DFT results

[HSE06+D3] PbFCl-type calcium hydride bromide: volume per atom = 18.3 Å³ per atom [experimental value: volume = 19.62 Å³/atom (diffraction)]
[r²SCAN+rVV10] TeO2 [P21]: volume per atom = 15.2 Å³ per atom [experimental value: TeO2 (P41212): volume = 14.70 Å³/atom (diffraction)]
[DFT (r2SCAN)] Al₂GaGe₃ [P2/m]: volume per atom = 17.6 Å³ per atom
[DFT (PBE)] Ba2PtP2 [Cmc21]: volume per atom = 26.9 Å³ per atom
[DFT (r2SCAN)] RuLaGe [P4/nmm]: volume per atom = 22.2 Å³ per atom
[r²SCAN+rVV10] PtLu₂I₂ [R3̄m]: volume per atom = 30.2 Å³ per atom
[DFT (r2SCAN)] SrGeF₄ [P4/nmm]: volume per atom = 14.6 Å³ per atom
[optB86b-vdW] NO2Cl [Cmcm]: volume per atom = 20.3 Å³ per atom
[r²SCAN+rVV10] BiSnLi₂ [P4/mmm]: volume per atom = 22.1 Å³ per atom
[DFT (r2SCAN)] HfAuGa [P-6m2]: volume per atom = 18.1 Å³ per atom
[DFT (r2SCAN)] PbCd₂As₂ [P3̄m1]: volume per atom = 25.4 Å³ per atom
[DFT (r2SCAN)] GaNi₂Y₂ [Immm]: volume per atom = 18.4 Å³ per atom
[DFT (r2SCAN)] PdBiS [P2₁3]: volume per atom = 21.3 Å³ per atom
[DFT (r2SCAN)] GaSrGe [P6̄m2]: volume per atom = 24.8 Å³ per atom
[r²SCAN+rVV10] Ti₂HgSi₂N₅ [R3̄m]: volume per atom = 11.6 Å³ per atom
[hybrid DFT (HSE06)] K2Cd2O3 [P21/c]: volume per atom = 18.4 Å³ per atom [experimental value: volume = 18.24 Å³/atom (diffraction)]